Calculated properties

| crystal | space group | system | expt. | method | remark | result |
|---|---|---|---|---|---|---|
| Ti4ZrN4 | I4/m | -1.5% biaxial strain in the (001) plane | - | r²SCAN | - | a-axis length 6.771 Å; unit-cell parameter c 4.255 Å; theoretical density 5.767 g/cc; mean NN distance 2.058 Å; shortest Ti–neighbor distance in the first coordination shell 2.039 Å; longest Ti bond length in the first coordination shell 2.128 Å |
| ZrS$_{2}$ | No. 166 | under biaxial strain of +3% in the (0001) plane | unstrained ZrS2 (phase not stated): density 3.87 g/cm³ (hexagonal) | r²SCAN+D3(BJ) | - | a-axis length 3.784 Å; unit-cell parameter c 17.54 Å; theoretical density 3.558 g/cc; mean NN distance 2.587 Å; shortest S–neighbor distance in the first coordination shell 2.587 Å; longest S bond length in the first coordination shell 2.587 Å |
| YMoN3 | Cmcm | - | - | HSE06 | - | a-axis length 3.417 Å; b 13.07 Å; unit-cell parameter c 6.004 Å; theoretical density 5.618 g/cc; mean NN distance 1.936 Å |
| PdFeOTe | No. 129 | - | - | GGA-PBEsol | - | a-axis length 3.867 Å; unit-cell parameter c 8.293 Å; theoretical density 8.191 g/cc; mean NN distance 2.332 Å; shortest Pd–neighbor distance in the first coordination shell 2.729 Å; longest Pd bond length in the first coordination shell 2.735 Å |
| Si5C | I-4m2 | +1.5% biaxial strain in the (001) plane | - | r²SCAN | - | a-axis length 3.632 Å; unit-cell parameter c 15.26 Å; theoretical density 2.514 g/cc; mean NN distance 2.183 Å; shortest Si–neighbor distance in the first coordination shell 2.070 Å; longest Si bond length in the first coordination shell 2.304 Å |
| Ni$_{2}$Ga$_{2}$Si | No. 164 | - | - | r²SCAN | - | a-axis length 3.916 Å; unit-cell parameter c 4.896 Å; theoretical density 7.274 g/cc; mean NN distance 2.394 Å |
| Cr$_{3}$IrN | No. 221 | - | a = 3.843 Å | r²SCAN | doubtful: the cells may be in different spin or electronic states, so their differences needn't come from the stated change | a-axis length 3.787 Å |
| Ti2CSi | P63/mmc | +1.5% biaxial strain in the (0001) plane | unstrained Ti2CSi (P63/mmc): a = 3.047, c = 12.804 Å (powder XRD) | r²SCAN | - | a-axis length 3.093 Å; unit-cell parameter c 12.68 Å; theoretical density 4.295 g/cc; mean NN distance 2.270 Å; shortest Si–neighbor distance in the first coordination shell 2.686 Å; longest Si bond length in the first coordination shell 2.686 Å |
| Ga$_{2}$Te$_{5}$ | No. 87 | - | a = 7.913, c = 6.848 Å (X-ray diffraction), density 5.85 g/cm³ (tetragonal, single crystal, directly measured density) | r²SCAN | - | a-axis length 8.147 Å; unit-cell parameter c 6.919 Å; theoretical density 5.623 g/cc; mean NN distance 2.707 Å |
| HfPtSSe$_{3}$ | No. 156 | at 1.5 GPa | - | r²SCAN+D3(BJ) | - | a-axis length 3.676 Å; unit-cell parameter c 11.25 Å; theoretical density 8.101 g/cc; mean NN distance 2.537 Å; shortest Se–neighbor distance in the first coordination shell 2.497 Å; longest Se bond length in the first coordination shell 2.660 Å |
| Pt$_{3}$Au$_{2}$ | No. 164 | - | - | r²SCAN | - | a-axis length 2.794 Å; unit-cell parameter c 11.93 Å; theoretical density 20.15 g/cc; mean NN distance 2.794 Å; shortest Pt–neighbor distance in the first coordination shell 2.794 Å; longest Pt bond length in the first coordination shell 2.894 Å |
| Zr$_{2}$Si$_{2}$TeSe | No. 99 | under biaxial strain of -1% in the (110) plane | - | r²SCAN | - | a-axis length 3.619 Å; unit-cell parameter c 9.417 Å; theoretical density 5.995 g/cc; mean NN distance 2.712 Å; shortest Zr–neighbor distance in the first coordination shell 2.746 Å; longest Zr bond length in the first coordination shell 2.933 Å |
| In$_{2}$Al$_{3}$P$_{4}$Sb | No. 160 | under biaxial strain of +2% in the (11-20) plane | - | HSE06 | - | a-axis length 4.135 Å; unit-cell parameter c 51.22 Å; theoretical density 3.713 g/cc; mean NN distance 2.474 Å; shortest Al–neighbor distance in the first coordination shell 2.391 Å; longest Al bond length in the first coordination shell 2.697 Å |
| MgYAu2 | Fm-3m | - | - | r²SCAN | - | a-axis length 6.892 Å; theoretical density 10.29 g/cc; mean NN distance 2.984 Å |
| Ta$_{2}$Nb$_{2}$AsN$_{3}$ | No. 25 | under biaxial strain of -1.6% in the (001) plane | - | r²SCAN | - | a-axis length 2.936 Å; b 2.983 Å; unit-cell parameter c 11.09 Å; theoretical density 11.36 g/cc; mean NN distance 2.277 Å; shortest N–neighbor distance in the first coordination shell 2.239 Å |
| Mg$_{2}$CdZn$_{2}$S$_{5}$ | No. 119 | under biaxial strain of +1.5% in the (001) plane | - | r²SCAN | - | a-axis length 4.005 Å; unit-cell parameter c 27.56 Å; theoretical density 3.397 g/cc; mean NN distance 2.415 Å; shortest Cd–neighbor distance in the first coordination shell 2.534 Å; longest Cd bond length in the first coordination shell 2.534 Å |